CeNiC2 in Amm2 / HSEsol / volume 13.1 Å³ per atom
Ba2InSbSe5 in Cmc2_1 / AM05 / energy of formation -1.18 eV per atom
Ta4AlC3 in P63/mmc / AM05 / bulk modulus 254 GPa [measured: bulk modulus = 261 GPa (powder, anvil cell compression)]
Gd5Si3 in P6_3/mcm / optB86b-vdW / volume 25.0 Å³ per atom [measured: volume = 25.19 Å³/atom (diffraction)]
aragonite (CaCO3) / r2SCAN0 / electronic permittivity 2.60 [measured: CaCO3 (calcite, R-3c): electronic permittivity = 2.683 (in the basal plane, extrapolated from visible refractive index, refractive index dispersion)]
IrS2 in Pnma, structure from r2SCAN relaxation / LC-ωPBE / calculated least direct gap 5.58 eV [measured: optical gap = 0.9 eV (300 K, direct)]
cotunnite-type SnCl2 in Pnma / r2SCAN+D4 / volume 26.9 Å³ per atom [measured: volume = 26.49 Å³/atom (diffraction)]
B20 RuGe in P2_13 / HSEsol / lattice constant a 4.792 Å [measured: a = 4.846 Å (FeSi type, x-ray diffraction)]